We ran r²SCAN on Cs3LaF6 in No. 148 and found that its mass density is 3.88 g/cm³ and its cohesive energy per atom is 4.63 eV per atom.

When Cs2C(CN) in I4/mmm is calculated with r²SCAN, the formation energy is -0.1 eV per atom.

When Sr2MnO3(OH) in No. 4 is calculated with r²SCAN+U+rVV10, the calculated VBM–CBM gap is 1.3 eV.

When CaAlNb2O6 in Imm2 is calculated with r²SCAN, the net magnetization is 0.0 Bohr magnetons per atom.

When α-cobalt(II) orthosilicate is calculated with r²SCAN+U, the volume per atom is 11 Å³ per atom. As measured, it has a volume of 10.56 Å³/atom (300 K, diffraction).

We ran r²SCAN+rVV10 on LiBiTe2 in No. 227 and found that its formation energy is -0.6 eV per atom.

When YNiZn in P63/mmc is calculated with r²SCAN, the volume per atom is 18 Å³ per atom.

When CsRb3Se2 in No. 115 is calculated with r²SCAN, the mass density is 3.35 g/cm³, the signed distance to the hull of all other phases (positive above) is 6 meV atom⁻¹ and the cohesive energy per atom is 2.59 eV per atom.

We ran r²SCAN on YScO3 in Ibca and found that its net magnetization is 0.0 Bohr magnetons per atom.

When potassium arsenide in No. 194 is calculated with r²SCAN+rVV10, the rigidity modulus is 8 GPa and the elastic modulus (E) is 20 GPa.

We ran r²SCAN on La2MnNi3 in R-3m and found that its largest local moment is 3.50 Bohr magnetons, its saturation magnetisation μ_0M_s is 0.38 T, its absolute value of the spin polarization at EF is 27 % and its energy change from FM to the most stable non-FM ordering is 35 meV per magnetic atom.

When lithium magnesium nitride in No. 131 is calculated with r²SCAN, the formation energy is -0.8 eV per atom.

When Hg3TeI2 in No. 1 is calculated with HSE, the calculated smallest direct band-gap energy Eg,dir is 1.62 eV.

When V2GaC MAX phase is calculated with r²SCAN, the calculated VBM–CBM gap is 0.0 eV.

When lithium zirconium nitride in No. 164 is calculated with an optimally tuned hybrid with spin-orbit coupling, the calculated VBM–CBM gap is 2.8 eV.

When thallium(I) molybdate in No. 5 is calculated with r²SCAN, the mass density is 6.91 g/cm³, the signed distance to the hull of all other phases (positive above) is -85 meV atom⁻¹ and the cohesive energy per atom is 4.68 eV per atom.